[HSE06 hybrid DFT] fluorite-type copper dialuminide [No. 225]: average volume per atom = 15.9 Å^3/atom [experimental value: CuAl2 (I4/mcm): volume = 14.96 Å³/atom (diffraction)]
[DFT (PBEsol)] Ge1 O5 Sb2 [No. 36]: average volume per atom = 14.1 Å^3/atom
[SevenNet-0 (machine-learned potential)] Cs1 In1 O4 Rb1 Y1 [No. 10]: average volume per atom = 17.7 Å^3/atom
[DFT (PBEsol)] Cs1 O8 S2 Sc1 [No. 164]: formation energy per atom = -2.18 eV per atom [experimental value: Cs1 O8 S2 Sc1 (phase not stated): formation enthalpy = -2592 kJ/mol]
[PET-OMAD-S (machine-learned potential)] permingeatite (Cu3SbSe4) (remark: without LO-TO splitting): highest-frequency Γ mode without LO–TO splitting = 204 1/cm
[HISS] HfIn2Al [I-4m2] (remark: without LO-TO splitting): highest-frequency Γ mode without LO–TO splitting = 224 1/cm
[DFT (PBEsol)] GaAl3P2As2 [Pmm2]: average volume per atom = 21.6 Å^3/atom
[HSE06 hybrid DFT] NbW3 [Fm-3m]: calculated bandgap energy = 0.00 eV